DFT results

crystal; symmetry; case; functional; remark; result; expt.
natisite-type Na2TiGeO5; -; -; DFT-HSE06; -; "calculated maximum bandgap in the neighbourhood of the Fermi energy 5.328 eV; calculated HOMO-LUMO gap 5.328 eV"; -
Hf3Ge3N8; C2; -; BEEF-vdW; -; "calculated maximum bandgap in the neighbourhood of the Fermi energy 1.966 eV; calculated HOMO-LUMO gap 1.966 eV"; -
alpha-quartz GeO2; P3121; Ir atom occupying a Ge lattice site (Ir_Ge), 1 in every 9 substituted; HISS; -; "calculated maximum bandgap in the neighbourhood of the Fermi energy 3.483 eV; calculated HOMO-LUMO gap 3.483 eV; total magnetic moment per cell 1 Bohr magnetons; largest local magnetic moment (spin contribution) 0.508 Bohr magnetons"; undoped GeO2 (hexagonal, quartz type, P3121): band gap = 6.6 eV
As2Se3; -; 2D slab; rSCAN; -; "calculated maximum bandgap in the neighbourhood of the Fermi energy 0.808 eV; calculated HOMO-LUMO gap 0.808 eV"; -
scheelite-type SrMoO4; -; Ce atom occupying a Mo lattice site (Ce_Mo), 1 in every 4 substituted; DFT-HSE06; -; "calculated maximum bandgap in the neighbourhood of the Fermi energy 3.111 eV; calculated HOMO-LUMO gap 1.095 eV; total magnetic moment per cell 2 Bohr magnetons; largest local magnetic moment (spin contribution) 0.440 Bohr magnetons"; -
Zn4P6N12O; I-43m; -; SCAN0; -; "calculated maximum bandgap in the neighbourhood of the Fermi energy 5.530 eV; calculated HOMO-LUMO gap 5.530 eV"; -
In7GaSe6S2; Pm; neutral In monovacancy (V_In) (site 4 of 7), 32 atoms/cell; rVV10; -; "calculated maximum bandgap in the neighbourhood of the Fermi energy 0.376 eV; calculated HOMO-LUMO gap 0.000 eV"; -
tetragonal SrTiO3; -; -; HLE17; -; "calculated maximum bandgap in the neighbourhood of the Fermi energy 2.009 eV; calculated HOMO-LUMO gap 2.009 eV"; band gap = 3.26 eV (perovskite, single crystal, 3 K, optical absorption)
BaYAgTe3; Cmcm; Sr atom occupying a Ba lattice site (Sr_Ba), 1 in every 6 substituted; DFT (LDA); -; "calculated maximum bandgap in the neighbourhood of the Fermi energy 0.726 eV; calculated HOMO-LUMO gap 0.726 eV"; -
ZrGe2Si3N8; Imm2; C atom occupying a N lattice site (C_N) (next to 1 Ge and 3 Si), 1 in every 16 substituted; DFT-HSE06; -; "calculated maximum bandgap in the neighbourhood of the Fermi energy 1.818 eV; calculated HOMO-LUMO gap 0.000 eV; total magnetic moment per cell 1 Bohr magnetons; largest local magnetic moment (spin contribution) 0.320 Bohr magnetons"; -
Cs2ScCl5; P4/mmm; Zr atom occupying a Sc lattice site (Zr_Sc), 1 in every 4 substituted; vdW-DF2; -; "calculated maximum bandgap in the neighbourhood of the Fermi energy 3.144 eV; calculated HOMO-LUMO gap 0.000 eV"; -
PbCd7S8; Amm2; As atom occupying a S lattice site (As_S) (site 3 of 4), x_As = 6.25%; DFT-HSE06; -; "calculated maximum bandgap in the neighbourhood of the Fermi energy 0.520 eV; calculated HOMO-LUMO gap 0.000 eV"; -
Cd4SSe2Te; R3m; neutral F interstitial (F_i), 48 atoms/cell; DFT-HSE06; -; "calculated maximum bandgap in the neighbourhood of the Fermi energy 0.978 eV; calculated HOMO-LUMO gap 0.000 eV"; -
RaB2PbO6; R-3; neutral B monovacancy (V_B), 30 atoms/cell; DFT-HSE06; -; "calculated maximum bandgap in the neighbourhood of the Fermi energy 2.603 eV; calculated HOMO-LUMO gap 2.603 eV; total magnetic moment per cell 3 Bohr magnetons; largest local magnetic moment (spin contribution) 0.997 Bohr magnetons"; -
CdHg2Zn3Te6; Cm; neutral Zn vacancy (site 2 of 3), 36-atom cell; DFT-HSE06; -; "calculated maximum bandgap in the neighbourhood of the Fermi energy 1.207 eV; calculated HOMO-LUMO gap 0.000 eV"; -
ScInAlN3; P3m1; Hg atom occupying an In lattice site (Hg_In) (site 1 of 2), 1 in every 6 substituted; DFT-PBEsol; -; "calculated maximum bandgap in the neighbourhood of the Fermi energy 0.645 eV; calculated HOMO-LUMO gap 0.000 eV"; -
Cd5ZnS4Te2; P3m1; -; DFT-HSE06; -; "calculated maximum bandgap in the neighbourhood of the Fermi energy 0.657 eV; calculated HOMO-LUMO gap 0.657 eV"; -
Ba3SiO5; I4/mcm; Fe atom occupying a Si lattice site (Fe_Si), 1 in every 4 substituted; DFT-HSE06; -; "calculated maximum bandgap in the neighbourhood of the Fermi energy 2.146 eV; calculated HOMO-LUMO gap 1.219 eV; total magnetic moment per cell 4 Bohr magnetons; largest local magnetic moment (spin contribution) 3.296 Bohr magnetons"; -
Cs2CO3; P21/c; -; DFT-PBEsol; -; "calculated maximum bandgap in the neighbourhood of the Fermi energy 3.412 eV; calculated HOMO-LUMO gap 3.412 eV"; -
Mg3InAlO6; R3m; -; WC; -; "calculated maximum bandgap in the neighbourhood of the Fermi energy 2.664 eV; calculated HOMO-LUMO gap 2.664 eV"; -
W3MoS5Te3; P1; Sb atom occupying a S lattice site (Sb_S) (site 4 of 5), 1 in every 10 substituted; r2SCAN+D3(BJ); -; "calculated maximum bandgap in the neighbourhood of the Fermi energy 0.675 eV; calculated HOMO-LUMO gap 0.000 eV"; -
CdZnSeTe; Pmn21; -; DFT-PBEsol; -; "calculated maximum bandgap in the neighbourhood of the Fermi energy 0.357 eV; calculated HOMO-LUMO gap 0.357 eV"; -
Na2TlPS4; I-42m; -; DFT-r2SCAN; -; "calculated maximum bandgap in the neighbourhood of the Fermi energy 3.025 eV; calculated HOMO-LUMO gap 3.025 eV"; -
Rh2O3(II)-type Al2O3; -; Zr atom occupying an Al lattice site (Zr_Al), 1 in every 16 substituted; DD-r2SCANH; -; "calculated maximum bandgap in the neighbourhood of the Fermi energy 5.405 eV; calculated HOMO-LUMO gap 3.540 eV; total magnetic moment per cell 1 Bohr magnetons"; undoped Al2O3 (phase not stated): band gap = 8.8 eV
Rb2NaMnF6; I4/mmm; Zn atom occupying a Mn lattice site (Zn_Mn), 1 in every 4 substituted; DD-RSH-CAM; doubtful; calculated maximum bandgap in the neighbourhood of the Fermi energy 4.677 eV; -
ordered Ga0.25Al0.75Sb; Pmm2; Te atom occupying a Sb lattice site (Te_Sb) (next to 3 Al and 1 Ga), 1 in every 16 substituted; DFT-PBEsol; -; "calculated maximum bandgap in the neighbourhood of the Fermi energy 0.748 eV; calculated HOMO-LUMO gap 0.000 eV"; -
CsSc3Cu2Te6; C2/m; neutral Sc monovacancy (V_Sc) (6-fold site), 36 atoms/cell; DFT-HSE06; -; "calculated maximum bandgap in the neighbourhood of the Fermi energy 0.888 eV; calculated HOMO-LUMO gap 0.000 eV"; -
Bi2O2ClBr; P4mm; -; PBE0; -; "calculated maximum bandgap in the neighbourhood of the Fermi energy 4.015 eV; calculated HOMO-LUMO gap 4.015 eV"; -
chalcopyrite AgAlS2; I-42d; Pt atom occupying an Ag lattice site (Pt_Ag), 1 in every 8 substituted; DFT-PBEsol; -; "calculated maximum bandgap in the neighbourhood of the Fermi energy 0.681 eV; calculated HOMO-LUMO gap 0.079 eV"; undoped AgAlS2 (I-42d): band gap = 3.13 eV (single crystal, room-temperature gap)
ZnS; P3m1; Si atom occupying a S lattice site (Si_S) (site 6 of 8), 1 in every 24 substituted; B1WC; doubtful: the moment doesn't fit the electron count, so bands are partly filled on this k-mesh; "calculated maximum bandgap in the neighbourhood of the Fermi energy 1.178 eV; calculated HOMO-LUMO gap 0.000 eV; total magnetic moment per cell 1 Bohr magnetons; largest local magnetic moment (spin contribution) 0.201 Bohr magnetons"; undoped ZnS (phase not stated): band gap = 3.8 eV (298 K)
rhombohedral KNbO3; R3m; In substituting for Nb, 1 in 7; DD-r2SCANH; doubtful: the moment doesn't fit the electron count, so bands are partly filled on this k-mesh; "calculated maximum bandgap in the neighbourhood of the Fermi energy 3.456 eV; calculated HOMO-LUMO gap 0.000 eV; total magnetic moment per cell 0.996 Bohr magnetons; largest local magnetic moment (spin contribution) 0.106 Bohr magnetons"; -
Ba2WO3F4; Cc; -; r2SCANh; -; "calculated maximum bandgap in the neighbourhood of the Fermi energy 5.136 eV; calculated HOMO-LUMO gap 5.136 eV"; -